Calculated properties

PBEsol run on ZrWTi2C4 [I-4m2] finished: length of lattice vector a = 4.397 angstrom, lattice constant c = 8.775 angstrom, ρ = 8.197 g/cm3, average nearest-neighbour interatomic distance = 2.174 angstrom
PBEsol run on rock salt strontium sulfide [Fm-3m], biaxial ε_∥ = +4.5%, (111) plane finished: length of lattice vector a = 6.076 angstrom, ρ = 3.559 g/cm3, average nearest-neighbour interatomic distance = 3.038 angstrom, minimum first-shell distance around S = 3.038 angstrom, d_max from S to its first coordination shell = 3.038 angstrom, ε_zz (z normal to the (111) plane) = -3.790 %; vs experimental value: unstrained SrS (NaCl type, Fm-3m): density = 3.7 g/cm³; unstrained SrS (rock-salt, Fm-3m): a = 6 Å
PBEsol run on trigonal Ga2InP2As [P3m1] finished: length of lattice vector a = 4.001 angstrom, lattice constant c = 9.827 angstrom, ρ = 4.768 g/cm3, average nearest-neighbour interatomic distance = 2.413 angstrom
PBEsol run on SrMg2N2 [P-3m1] finished: length of lattice vector a = 3.605 angstrom, lattice constant c = 6.319 angstrom, ρ = 3.834 g/cm3, average nearest-neighbour interatomic distance = 2.271 angstrom, minimum first-shell distance around Mg = 2.158 angstrom, d_max from Mg to its first coordination shell = 2.241 angstrom; vs experimental value: a = 3.622, c = 6.359 Å
PBEsol run on white tin (tin), biaxial ε_∥ = -1.6%, (001) plane finished: length of lattice vector a = 5.735 angstrom, lattice constant c = 3.192 angstrom, ρ = 7.511 g/cm3, average nearest-neighbour interatomic distance = 2.976 angstrom, minimum first-shell distance around Sn = 2.976 angstrom, d_max from Sn to its first coordination shell = 3.192 angstrom; vs experimental value: unstrained Sn (white tin, I41/amd): density = 7.3 g/cm³ (293 K); unstrained Sn (β tetragonal, I41/amd): a = 5.831 Å
PBEsol run on bct indium, P = 0.5 GPa (remark: doubtful: the cell's symmetry or starting geometry may have kept it from a lower structure) finished: length of lattice vector a = 3.360 angstrom, lattice constant c = 4.485 angstrom, average nearest-neighbour interatomic distance = 3.267 angstrom, minimum first-shell distance around In = 3.267 angstrom, d_max from In to its first coordination shell = 3.360 angstrom; vs experimental value: In (A6, I4/mmm) at ambient pressure: a = 3.25, c = 4.95 Å (body-centred tetragonal cell)
r2SCAN run on RhAl3 [Pm-3m] finished: length of lattice vector a = 3.845 angstrom, ρ = 5.371 g/cm3, average nearest-neighbour interatomic distance = 2.719 angstrom
PBEsol run on 6H-SiC [P63mc], -1.5% uniaxial strain along [0001] finished: length of lattice vector a = 3.083 angstrom, lattice constant c = 14.88 angstrom, ρ = 3.262 g/cm3, average nearest-neighbour interatomic distance = 1.871 angstrom, minimum first-shell distance around C = 1.869 angstrom, d_max from C to its first coordination shell = 1.883 angstrom; vs experimental value: unstrained SiC (6H, P63mc): a = 3.081, c = 15.17 Å (298 K), density = 3210 kg/m³ (300 K)
PBEsol run on trigonal Mg2SrSb2 [P-3m1], biaxial ε_∥ = -2%, (0001) plane finished: length of lattice vector a = 4.608 angstrom, lattice constant c = 7.861 angstrom, ρ = 4.363 g/cm3, average nearest-neighbour interatomic distance = 2.925 angstrom, minimum first-shell distance around Sr = 3.329 angstrom, d_max from Sr to its first coordination shell = 3.329 angstrom; vs experimental value: unstrained Mg2SrSb2 (Al2CaSi2 type, P-3m1): a = 4.7, c = 7.83 Å (X-ray diffraction), density = 4.2 g/cm³ (X-ray density)
PBEsol run on trigonal CdBeSSe [P3m1], biaxial ε_∥ = -2.25%, (0001) plane finished: length of lattice vector a = 3.712 angstrom, lattice constant c = 6.658 angstrom, ρ = 4.859 g/cm3, average nearest-neighbour interatomic distance = 2.270 angstrom, minimum first-shell distance around Se = 2.191 angstrom, d_max from Se to its first coordination shell = 2.191 angstrom
PBEsol run on trigonal AlBNP [P3m1], +1% [11-20] uniaxial strain finished: length of lattice vector a = 3.157 angstrom, lattice constant c = 5.297 angstrom, ρ = 2.987 g/cm3, average nearest-neighbour interatomic distance = 1.767 angstrom, minimum first-shell distance around B = 1.594 angstrom, d_max from B to its first coordination shell = 1.594 angstrom
PBEsol run on tetragonal zirconium silicate [I41/amd] finished: length of lattice vector a = 6.618 angstrom, lattice constant c = 5.986 angstrom, ρ = 4.644 g/cm3, average nearest-neighbour interatomic distance = 1.715 angstrom; vs experimental value: a = 6.616 Å (zircon, X-ray diffraction), density = 4.68 g/cm³ (zircon, theoretical density)
PBEsol run on cubic boron nitride [F-43m] finished: length of lattice vector a = 3.608 angstrom, ρ = 3.511 g/cm3, average nearest-neighbour interatomic distance = 1.562 angstrom, average bond length from B to its 4 closest atoms = 1.562 angstrom; vs experimental value: a = 3.62 Å (cubic), density = 3.48 g/cm³ (cubic, zincblende, theoretical density)
PBEsol run on AlB2-type scandium diboride [P6/mmm], P = 1.5 GPa finished: length of lattice vector a = 3.119 angstrom, lattice constant c = 3.474 angstrom, ρ = 3.777 g/cm3, average nearest-neighbour interatomic distance = 2.034 angstrom, minimum first-shell distance around B = 1.801 angstrom, d_max from B to its first coordination shell = 1.801 angstrom; vs experimental value: ScB2 (AlB2 type, P6/mmm) at ambient pressure: a = 3.146, c = 3.517 Å, density = 3.665 g/cm³ (calculated from lattice constants, X-ray)
r2SCAN run on hexagonal cadmium telluride, P = 6 GPa finished: length of lattice vector a = 4.450 angstrom, lattice constant c = 7.343 angstrom, ρ = 6.329 g/cm3, average nearest-neighbour interatomic distance = 2.735 angstrom, minimum first-shell distance around Te = 2.735 angstrom, d_max from Te to its first coordination shell = 2.735 angstrom; vs experimental value: CdTe (hexagonal, P63mc) at ambient pressure: a = 4.57, c = 7.47 Å; CdTe (wurtzite, P63mc) at ambient pressure: density = 5.9 g/cm³ (300 K)
PBEsol run on β-brass (CuZn) [Pm-3m], at 4 GPa finished: length of lattice vector a = 2.883 angstrom, ρ = 8.932 g/cm3, average nearest-neighbour interatomic distance = 2.497 angstrom, minimum first-shell distance around Zn = 2.497 angstrom, d_max from Zn to its first coordination shell = 2.497 angstrom, change in cell volume = -2.683 %; vs experimental value: CuZn (zhanghengite, Pm-3m) at ambient pressure: density = 8.32 g/cm³ (calculated from X-ray cell); CuZn (β', B2, Pm-3m) at ambient pressure: a = 2.94 Å (phase below 450 °C)